DFT results

At the PW91 level, Zn4HfGeSi2N8 (No. 1) shows a calculated band gap of 2.38 eV. According to PBEsol, NbPt2 (No. 71) (same cell size and shape as VPt2) has a mean distance to the nearest neighbour of 2.697 Å and a mean distance from the Nb site to its 12 nearest neighbours of 2.714 Å. At the PBE level, L10 PdNi shows a density of states within about 0.4 eV of the Fermi level of 1.456 states/eV per atom, a spin polarisation near the Fermi level of -62.65 % and a largest spin moment on one atom of 0.801 μB. At the HSE03 level, ZrTiO4 (zirconium titanate) (No. 115) shows a calculated band gap of 3.72 eV. When ZrTiO4 (alloy, Pbcn) is measured, the band gap is 3.65 eV (diffuse reflectance at room temperature).